## Au3 In1 (Pm-3m), neutral In-on-Au antisite defect, supercell of 32 atoms, under gold-rich conditions
OFR2 results
remark: doubtful: it includes the strain energy of another functional's geometry
formation energy: 0.49 eV

## dipalladium silicide (P31m), substitutional Ni impurity at the Pd site (4-fold site), 1 in every 18 substituted
v2-sregTM results
N(E) within ~0.4 eV of E_F: 0.231 states/eV per atom

## Ge1 Se3 Sn1 (P21/c), isolated sheet, 1L
r²SCAN+rVV10 results
cleaving energy: 0.34 J/m²

## Au1 Ga1 Zr1 (Pnma), (001) surface plane, 11.8-Å-thick slab
HISS results
remark: doubtful: it includes the strain energy of another functional's geometry
E_surf: 2.24 J/m²

## HfTa5Ag2 (P-4m2)
HSE results
N(E) within ~0.4 eV of E_F: 0.830 states/eV per atom

## L12 ScRh3
vdW-DF2 results
N(E) within ~0.2 eV of E_F: 0.834 states/eV per atom
average Fermi velocity: 4.271 10⁵ m/s

## Mo2 S3 Se1 (Pmc21)
HSE06+D3(BJ) results
theoretical max. energy gap near E_F: 1.355 eV
theoretical highest occupied to lowest unoccupied eigenvalue gap: 1.355 eV
measured: Mo2 S3 Se1 (alloy, P63/mmc): optical gap = 1.79 eV (1 layer, photoluminescence)

## Ca1 Sn1 Zn1 (F-43m)
HSE results
N(E) within ~0.4 eV of E_F: 0.082 states/eV per atom

## Rb1 Sb2 Se4 (P-1), (110) surface plane, 10.6-Å-thick slab
GGA-PBEsol results
E_surf: 0.22 J/m²

## ZrCoSi (P21/m)
GGA-PBEsol results
remark: doubtful: the average over energy may be far from the value at the Fermi level itself, and can even change the other way
N(E) within ~0.4 eV of E_F: 0.722 states/eV per atom

## Cs2 F6 K1 Mo1 (Fm-3m), substitutional Ba impurity at the Cs site, 1 in every 6 substituted
HSEsol results
total spin magnetic moment of the cell: 8 μ_B
maximum atom-resolved spin moment: 1.932 μ_B

## Ni2 Si2 Zr1 (I4/mmm), substitutional vanadium impurity at the Zr site, 1 in every 5 substituted
HSE results
N(E) within ~0.4 eV of E_F: 0.368 states/eV per atom
spin polarisation in the vicinity of the Fermi level: 2.80 %
total spin magnetic moment of the cell: 1.099 μ_B
maximum atom-resolved spin moment: 2.375 μ_B

## barium yttrium oxide (Fd-3m)
GGA-PBEsol results
heat of formation: -3.36 eV/atom

## C7 Ta6 Ti1 (R-3m)
r²SCAN results
cell length a: 3.145 angstrom
unit-cell parameter c: 53.83 angstrom

## Al2 Mo1 N4 W1 (P3m1), (11-20) surface plane, 4.5-Å-thick slab
HSE results
remark: doubtful: it includes the strain energy of another functional's geometry
E_surf: 1.67 J/m²

## Mo1 Se2 Te2 Ti1 (P3m1), substitutional Bi impurity at the Se site (next to 3 Ti), 1 in every 8 substituted
rev-vdW-DF2 results
N(E) within ~0.4 eV of E_F: 0.501 states/eV per atom